r2SCAN meta-GGA gives the (100) surface of Ni2Ge (Pnma) (remark: on (100), N next to Ge and Ni, H to Ni) a dissociative chemisorption energy of NH3 with fragments on neighbouring sites at the r²SCAN level of -0.16 eV.
r2SCAN meta-GGA gives a CaPdSb(201) slab (Pnma, No. 62) a vacuum work function of 3.45 eV.
r2SCAN meta-GGA gives Ge2SiO6 (Ibam, No. 72) a computed minimum direct band gap of 4.71 eV.
r2SCAN meta-GGA gives NbCuSi (Pnma) a ΔHf of -0.50 eV atom⁻¹.
r2SCAN meta-GGA gives CsCl-type RuSi (Pm-3m, No. 221) (spin polarisation off) a density ρ of 8.67 g/cc, an E_coh of 6.13 eV atom⁻¹ and a DOS at EF of 0.12 per eV per atom. Experiment gives RuSi (β, B2, Pm-3m) a density of 8.5 g/cm³.
r²SCAN+D4 predicts that Sc2TeO6 (P321) has a shear modulus of 74 GPa and a Young's modulus (Y) of 193 GPa.
r2SCAN meta-GGA gives Mn3Ir5 (Cmmm, No. 65) an elongation of the Wulff polyhedron of 1.012, an equilibrium crystal shape (ECS) flatness of 1.01, a ⟨γ⟩_Wulff of 2.38 J m⁻², a 5 nm particle formation energy of -0.058 eV atom⁻¹ and a degree of sphericity of the equilibrium crystal habit of 0.92.
r²SCAN+rVV10 predicts that CeSmSi (I4/mmm, No. 139) has an average volume per atom of 25.1 Å³/atom.
the study of adsorption in HSE06+D4 (starting from r²SCAN's structures) gives a Pt5Ga3(221) slab (Cmmm, No. 65) an adsorption energy E_ads of CO calculated using HSE06 with the D4 dispersion correction of -1.75 eV.
the study of doping limits (r²SCAN, against HSE06's band edges) gives NaGeSbO5 (C2/c, No. 15) a depth of the n-type pinning level below the bottom of the conduction band of -0.30 eV and a p-type pinning level E_pin − E_VBM of 1.28 eV.
RPBE gives InBi (P4/nmm, No. 129) (remark: on (001)) an electrochemical double layer capacitance per unit area at the RPBE level of 18.5 μF/cm² and a zero-charge potential calculated with the RPBE functional of -0.59 V.
r2SCAN meta-GGA predicts that AlRu2O6 (P4_2/mnm, No. 136) has a net magnetic moment μ of 0.00 Bohr magnetons per atom.
r²SCAN, at 300 K with vibrations predicts that Hf2GeSb3 (P-4m2, No. 115) has a r2SCAN volume at room temperature including vibrational effects of 22.53 Å³/atom.
r2SCAN meta-GGA gives Mg5Te4S (I-4) an optical dielectric constant calculated with r2SCAN of 4.83.
r2SCAN meta-GGA gives a scheelite ScVO4(101) slab a surface energy σ of 0.93 J m⁻².
r2SCAN meta-GGA predicts that Mg2GaAsN4 (Pmn21) has a shear modulus of 83 GPa and a Young's modulus (Y) of 212 GPa.
r2SCAN meta-GGA predicts that BaLaCo4As4 (P4/mmm, No. 123) has a shear modulus of 41 GPa and a Young's modulus (Y) of 106 GPa.
r2SCAN meta-GGA predicts that a single osmium impurity atom in YZrN2 (R-3m, No. 166) has an enthalpy of dissolution per Os atom of 3.20 eV, a solution energy of Os at the solubility limit of 3.20 eV and a change in crystal volume on incorporating a single osmium impurity of -5.4 Å3.
r²SCAN+rVV10 gives a Sc5Ru(001) slab (C2/m, No. 12) a surface energy σ of 1.36 J m⁻².
r2SCAN meta-GGA gives Rb2Mo3O10 (C2/c, No. 15) a net magnetic moment μ of 0.00 Bohr magnetons per atom.
HSE06 with spin-orbit coupling gives Ag2HgSnTe3S (Cm, No. 8) a HSE06+SOC band gap of 0.37 eV, a HSE06 spin-splitting energy ΔE at the VBM of 125 meV, a VBM k-linear spin-splitting strength (HSE06+SOC) of 1.82 eV Å, a Rashba contribution to the spin texture at the valence band edge (HSE06) of 51 %, a fraction of the valence-band-edge spin texture along a single axis (HSE06) of 98 % and a HSE06-calculated overall uniaxial share of spin polarisation at the valence band edge of 79 %.
r²SCAN+rVV10 predicts that rhombohedral Sb2Te3 has an average volume per atom of 32.8 Å³/atom. In the lab, it shows a volume of 31.97 Å³/atom (302 K, diffraction).
r2SCAN meta-GGA gives Tc3CoRu9 (Pm) a ΔHf of 0.15 eV atom⁻¹.
r2SCAN meta-GGA gives the (010) surface of Mg2InAsN4 (Pmn21) an ionization energy of 4.80 eV.